With hybrid DFT (HSE06), we obtain for a neutral Ba-site vacancy (VBa) in Ba₂CN₂I₂ (space group C2/m) (cell size N_atoms = 28) a computed max. energy gap near E_F of 3.546 eV, a computed energy of the lowest unoccupied state relative to the highest occupied state of 0.736 eV, a total spin moment m_s of the cell of 2 μB and a maximum site-projected spin moment of 0.376 μB.
Calculations on Ta replacing Hf (TaHf) in β-hafnium molybdate (space group C2/c) (1-in-4 replacement) with hybrid DFT (HSE06) yield a computed max. energy gap near E_F of 3.447 eV, a computed energy of the lowest unoccupied state relative to the highest occupied state of 0.049 eV, a total spin moment m_s of the cell of 1 μB and a maximum site-projected spin moment of 0.389 μB.
With GW (G₀W₀@r2SCAN), we obtain for Sn replacing Ge (SnGe) (site 1 of 6) in germanium disulfide (space group Pc) (1-in-12 replacement) a computed max. energy gap near E_F of 4.154 eV and a computed energy of the lowest unoccupied state relative to the highest occupied state of 4.154 eV. In experiments on undoped GeS2 (phase not stated), the band gap is 3.4 eV.
Calculations on N substituting for O (site 1 of 24) in K4H4Se2Mo5O23 (space group C2) (1 in 46) with hybrid DFT (HSE06) yield a computed max. energy gap near E_F of 3.837 eV, a computed energy of the lowest unoccupied state relative to the highest occupied state of 3.837 eV, a total spin moment m_s of the cell of 1 μB and a maximum site-projected spin moment of 0.322 μB.
Calculations on Ga₃Al₂₀InSb₂₄ (space group P31m) with MS-B86bl yield a computed max. energy gap near E_F of 0.679 eV and a computed energy of the lowest unoccupied state relative to the highest occupied state of 0.679 eV.
With evGW0@r2SCAN, we obtain for Mo replacing Zn (MoZn) in zinc telluride (space group P6₄22) (1-in-12 replacement) a computed max. energy gap near E_F of 0.546 eV and a computed energy of the lowest unoccupied state relative to the highest occupied state of 0.546 eV. As measured, undoped ZnTe (F-43m) has a band gap of 2.39 eV (2 K).
With DFT (r2SCAN), we obtain for As replacing Te (AsTe) (site 2 of 2) in ordered BaSe₀.₂₅Te₀.₇₅ (space group Pmmm) (1-in-12 replacement) a computed max. energy gap near E_F of 1.264 eV and a computed energy of the lowest unoccupied state relative to the highest occupied state of 0.364 eV.
With DFT (LDA), we obtain for S replacing As (SAs) in wurtzite gallium arsenide (space group P6₃mc) (1-in-24 replacement) a computed max. energy gap near E_F of 0.247 eV and a computed energy of the lowest unoccupied state relative to the highest occupied state of 0.000 eV. Experiment gives undoped GaAs (F-43m) a band gap of 1.42 eV (300 K, bulk).